First-principles data

Crystal & Symmetry & System & Theory & Remark & Result & experimental value \\
\hline
Be2AlSi2O7F & P312 & - & DD-r2SCANH & - & excess of the least direct gap over the band gap by DD-r2SCANH 0.06 eV & - \\
Sm3CBi & Cmcm & - & r²SCAN & 4f levels left out & calculated band gap 0.00 eV & - \\
Dion–Jacobson Nb3Ca2CsO10 & P4/mmm & - & r²SCAN & - & formation energy -3.02 eV/atom & - \\
EuKGe2O6 & P4/mmm & - & r²SCAN & - & density 6.66 g/cm³; cohesive energy 4.94 eV/atom & - \\
lithium nickel fluoride (Li4Ni3F12) & R-3 & double counting: following, kelvin: 600 & PBEsol+DMFT at 600 K, paramagnetic & - & paramagnet's largest lasting local moment along one axis by DMFT 3.6 μB; largest instantaneous local moment along one axis by DMFT 3.67 μB & - \\
Tl2CoPdCl6 & P4/mmm & - & r2SCAN+U+rVV10 & - & density 5.59 g/cm³; energy above competing phases 20 meV/atom & - \\
intermetallic Mg7PdPb4 & P-43m & - & r²SCAN & - & density 5.90 g/cm³; energy above competing phases 136 meV/atom; cohesive energy 2.39 eV/atom; states at Fermi level 0.38 per eV per atom & - \\
AlP & P-3m1 & - & r2SCAN+rVV10 & - & density 2.28 g/cm³; cohesive energy 4.15 eV/atom & AlP (F-43m): cohesive energy = 4.31 eV per atom (with the zero-point energy taken out); AlP (cubic, F-43m): density = 2.4 g/cm³ (300 K) \\
sodium indium bismuth antimonide (Na3In2Bi2Sb) & Cmcm & - & r2SCAN+rVV10 & - & formation energy -0.34 eV/atom & - \\
lithium iron oxide (Li3Fe5O12) & R3 & - & r2SCAN+U & - & density 4.25 g/cm³; energy above competing phases 137 meV/atom; states at Fermi level 0.25 per eV per atom & - \\
lithium magnesium aluminum fluoride (LiMgAlF6) & P312 & - & r²SCAN & - & net magnetic moment 0.00 μB/atom & - \\
rhenium(VI) fluoride (ReF6) & R-3m & - & r2SCAN+rVV10 & - & density 4.03 g/cm³; energy above competing phases 42 meV/atom; cohesive energy 4.22 eV/atom & ReF6 (phase not stated): density = 4.06 g/cm³ (solid, below melting point) \\